{"formula": "CoAg6Al", "sg": "P4/mmm", "case": "+0.75% biaxial strain in the (001) plane", "xc": "GGA-PBEsol", "net magnetic moment [μB/atom]": 0.00}
{"formula": "Cs2AlGaC4O12", "sg": "P-1", "xc": "GGA-PBEsol", "mean electron effective mass [m_e]": 1.33}
{"formula": "half-Heusler TbPtBi", "case": "keeping the TbPtSb lattice", "xc": "GGA-PBEsol", "density of states within about 0.2 eV of the Fermi level [states/eV per atom]": 2.704, "mean Fermi velocity [10⁵ m/s]": 0.365, "spin polarisation near the Fermi level [%]": -97.60, "largest spin moment on one atom [μB]": 5.794}
{"formula": "lanthanum bromide (LaBr₃)", "sg": "Cmcm", "experiment": "LaBr3 (P63/m): band gap 5.9 eV", "xc": "HSE06+D3(BJ)", "computed band gap [eV]": 3.84}
{"formula": "magnesium zinc mercury telluride (MgZn₃Hg₂Te₆)", "sg": "C2", "case": "biaxial ε∥ = -1.6%, (001) plane", "xc": "GGA-PBEsol", "hole mass (harmonic mean over directions) [m_e]": 0.148, "energy relative to the unstrained cell [meV/atom]": 2.611, "mean in-plane stress, positive in tension [GPa]": -0.837}
{"formula": "Cu₂CdSiSe₂Te₂", "sg": "C2", "case": "-1% strain applied along the [001] axis", "xc": "HSE", "lattice constant a [Å]": 12.80, "lattice constant b [Å]": 5.983, "lattice constant c [Å]": 5.886, "density [g/cm³]": 5.588, "mean distance to the nearest neighbour [Å]": 2.443, "shortest distance from Te to its first shell of neighbours [Å]": 2.523}
{"formula": "strontium tungsten titanium oxide (Sr₂WTiO₆)", "sg": "C2/m", "case": "-1.6% strain applied along the [100] axis", "xc": "HSE", "computed band gap [eV]": 0.00}
{"formula": "intermetallic Ta₂VW₃", "sg": "P4/mmm", "xc": "r²SCAN", "formation energy [eV/atom]": -0.06}
{"formula": "gold manganese fluoride (Au₂MnF₆)", "sg": "C2/m", "xc": "vdW-DF-C09", "remark": "doubtful: it includes the strain energy of another functional's geometry", "formation energy [eV/atom]": -1.49}
{"formula": "intermetallic Ir₂AgZn₅", "sg": "I4/mmm", "case": "-1% strain applied along the [100] axis", "xc": "GGA-PBEsol", "density of states within about 0.2 eV of the Fermi level [states/eV per atom]": 0.361, "energy relative to the unstrained cell [meV/atom]": 0.901, "uniaxial stress, positive in tension [GPa]": -2.114}
{"formula": "Ga₂NSb", "sg": "P3m1", "xc": "HISS", "density of states within about 0.4 eV of the Fermi level [states/eV per atom]": 0.211}
{"formula": "Nb3Cr2Mo4", "sg": "P-3m1", "case": "on the lattice of Nb3W2Mo4", "xc": "GGA-PBEsol", "shear modulus (Hill average) [GPa]": 78.86, "Young's modulus (Hill average) [GPa]": 207.1, "elastic constant C11 [GPa]": 286.8, "elastic constant C12 [GPa]": 122.7, "elastic constant C13 [GPa]": 146.9, "elastic constant C33 [GPa]": 256.8}
{"formula": "intermetallic CoAuAgIn", "sg": "I4̄m2", "case": "P = 6 GPa", "xc": "LDA", "net magnetic moment [μB/atom]": 0.00}
{"formula": "Au5NiP", "sg": "P4/mmm", "xc": "PET-OMat-S (machine-learned potential)", "remark": "without LO-TO splitting", "highest zone-center phonon frequency [cm-1]": 200}
{"formula": "C4H5N3O5", "sg": "P-1", "case": "-0.75% biaxial strain in the (001) plane", "xc": "HSE06+D3", "longest distance from O to its first shell of neighbours [Å]": 1.228}
{"formula": "intermetallic Mn₂CoPtNi₂", "sg": "P4mm", "xc": "LDA", "formation energy [eV/atom]": 0.10}
{"formula": "C10H10Fe", "sg": "P21/c", "case": "at 1 GPa", "xc": "HSE06+D3(BJ)", "lowest optical phonon at the zone centre (negative if imaginary) [cm⁻¹]": 50.54}
{"formula": "intermetallic Hf₄FeCu₃", "sg": "Pmmm", "case": "biaxial ε∥ = +2.4%, (001) plane", "xc": "GGA-PBEsol", "computed band gap [eV]": 0.00}
{"formula": "In₂TeSe", "sg": "Fmmm", "case": "biaxial ε∥ = -2.25%, (010) plane", "xc": "r²SCAN", "lattice constant a [Å]": 6.890, "lattice constant b [Å]": 11.61, "lattice constant c [Å]": 12.10, "density [g/cm³]": 5.985, "mean distance to the nearest neighbour [Å]": 2.873, "shortest distance from Se to its first shell of neighbours [Å]": 2.618}
{"formula": "NbGe", "sg": "Immm", "xc": "r²SCAN", "volume [Å³/atom]": 17.6}
{"formula": "Ga₂AlNAs₂", "sg": "P3m1", "case": "keeping the Ga₂AlNP₂ lattice", "xc": "LDA", "density of states within about 0.4 eV of the Fermi level [states/eV per atom]": 0.083}
{"formula": "cesium sodium antimonide (CsNa₂Sb)", "sg": "R3m", "xc": "HSE", "volume [Å³/atom]": 43.1}
{"formula": "VWS₃Se", "sg": "P3m1", "case": "P = 2 GPa", "xc": "r2SCAN+D3(BJ)-ATM", "volume [Å³/atom]": 17.7}
{"formula": "intermetallic Pd₄Cd₃Al", "sg": "I4/mmm", "xc": "r2SCAN+rVV10", "formation energy [eV/atom]": -0.55}